We ran DFT-PBEsol on rock-salt LiBr (Fm-3m) (pressure: 5 GPa) (remark: without LO-TO splitting) and found that its top optical phonon is 260 cm⁻¹. Experiment gives LiBr (Fm-3m) a highest zone-centre phonon of 170 cm⁻¹ (film, far-infrared transmission).

We ran DFT (LDA) on the Rh-Cu-Al compound RhCuAl (F-43m) (remark: without LO-TO splitting) and found that its top optical phonon is 292 cm⁻¹.

When cubic CdSe (F-43m) is calculated with DFT-PBEsol (remark: without LO-TO splitting), the top optical phonon is 168 cm⁻¹. When CdSe (F-43m) is measured, the zone-centre TO phonon is 169 cm⁻¹ (zincblende, 300 K).

We ran DFT-PBEsol on the molybdenum vanadium carbide MoVC (P3m1) (remark: without LO-TO splitting) and found that its top optical phonon is 685 cm⁻¹.

When the tin zirconium selenide SnZrSe₄ (I-4) is calculated with DFT (LDA) (remark: without LO-TO splitting), the top optical phonon is 273 cm⁻¹.

When β′-AuZn is calculated with CHGNet 0.3.0 (machine-learned potential) (remark: without LO-TO splitting), the top optical phonon is 89 cm⁻¹.

We ran DFT-PBE on rock-salt ScAs (remark: without LO-TO splitting) and found that its top optical phonon is 233 cm⁻¹.

When HfSiC₂ (P3m1) is calculated with DFT-PBEsol (remark: without LO-TO splitting), the top optical phonon is 782 cm⁻¹.

When Heusler ScPd₂Ga is calculated with DFT-PBEsol (remark: without LO-TO splitting), the top optical phonon is 238 cm⁻¹.

We ran PET-OMAD-S (machine-learned potential) on ordered In₀.₅Al₀.₅Sb (P3m1) (remark: without LO-TO splitting) and found that its top optical phonon is 296 cm⁻¹.

We ran DFT-PBEsol on CaSiO₃ (R-3c) (remark: without LO-TO splitting) and found that its top optical phonon is 1072 cm⁻¹.

When HgZnSSe (P3m1) is calculated with DFT-PBEsol (remark: without LO-TO splitting), the top optical phonon is 273 cm⁻¹.